{"compound": "PdCu7", "space_group": "Pmmm", "system": "Cd substituting for Cu (site 4 of 4), 14.3% Cd", "method": "WC", "near-Fermi-level density of states (DOS, window half-width ≈ 0.4 eV) [states/eV per atom]": 0.305}
{"compound": "Al1 Ga3 In2 P6", "space_group": "No. 8", "method": "PBEsol", "remark": "doubtful", "m_e* [mₑ]": 0.23}
{"compound": "Mg3Cd", "space_group": "P63/mmc", "method": "PET-OMat-S (machine-learned potential)", "E_f [eV per atom]": -0.08, "measured": "formation enthalpy -22.6 kJ/mol for Mg3Cd (DO19)"}
{"compound": "P4 Sr3", "space_group": "No. 9", "system": "Ge replacing P (GeP) (8-fold site), 1 in every 16 substituted", "method": "PBE", "remark": "doubtful: it includes the strain energy of another functional's geometry", "substitution energy E_sub [eV]": 1.11}
{"compound": "K", "system": "(001) film, about 8 Å thick", "method": "PBEsol", "near-Fermi-level density of states (DOS, window half-width ≈ 0.2 eV) [states/eV per atom]": 0.899}
{"compound": "1T-LiTiS2", "space_group": "P-3m1", "system": "(10-10) surface, 5.9 Å film", "method": "PBE", "remark": "doubtful: it includes the strain energy of another functional's geometry", "surface formation energy [J/m²]": 0.62}
{"compound": "Al1 As3 Ga3 In2 P3", "space_group": "No. 1", "method": "LDA", "E_f [eV per atom]": -0.34}
{"compound": "ordered GaP0.25As0.75", "space_group": "No. 160", "system": "(11-20) surface plane, film thickness 10.1 Å", "method": "PBE", "theoretical min. direct gap [eV]": 0.963, "measured": "GaP0.25As0.75 (alloy, F-43m): band gap 1.72 eV (film, photoluminescence)"}